Calculated properties

[B1WC] SiSSe (Ima2), +2% biaxial strain in the (010) plane: calculated min. direct gap = 3.839 eV
[GGA-PBEsol] Mg-La-Y compound Mg4LaY (F-43m), -4.5% biaxial strain in the (110) plane: lowest optical phonon frequency at Γ (imaginary shown as negative) = 68.79 cm^-1
[evGW0@r2SCAN] CaCdV2O7 (calcium cadmium vanadium oxide) (C2): calculated band gap = 5.6 eV
[GGA-PBEsol] KBaTa2O6 (potassium barium tantalum oxide) (Fm-3m) (remark: without LO-TO splitting): highest Γ-point phonon frequency = 817 cm^-1
[r2SCAN+rVV10] NiTeSe4 (P-1), on the lattice of PtTeSe4 (remark: without LO-TO splitting): highest Γ-point phonon frequency = 251 cm^-1
[LDA] Sc2SSe2 (C2/m): ΔE_f = -1.9 eV/atom
[PBEsol+D3(BJ)] ZnTe (zinc telluride) (R-3m): calculated band gap = 0.8 eV [lab value: ZnTe (F-43m): band gap 2.39 eV (2 K)]
[GGA-PBEsol] K2TlAsBr6 (R3) (remark: without LO-TO splitting): highest Γ-point phonon frequency = 160 cm^-1